We ran PBE+D3(BJ) on rutile SnO2 (+2.25% shear strain between [100] and [001]) (remark: without LO-TO splitting) and found that its ω_max(Γ) is 711 1/cm. As measured, unstrained SnO2 (P42/mnm) has a highest zone-centre phonon of 781 cm⁻¹ (Raman).
When a sheet of WV2MoO10 (+1% biaxial strain in its plane) is calculated with GGA-PBE, the mean nearest-neighbour distance is 1.719 Å, the separation of the outermost nuclei along the surface normal is 6.351 Å, the minimum distance from W to its nearest neighbors is 1.783 Å and the longest W–X distance (X = first-shell neighbor) is 1.783 Å.
We ran GGA-PBEsol on orthorhombic Al3PAsBi in Imm2 and found that its electron effective mass is 0.11 m_e.
When tetragonal SrZn2PAs in P4mm is calculated with r²SCAN, the hole effective mass (harmonic mean over directions) is 0.371 m_e.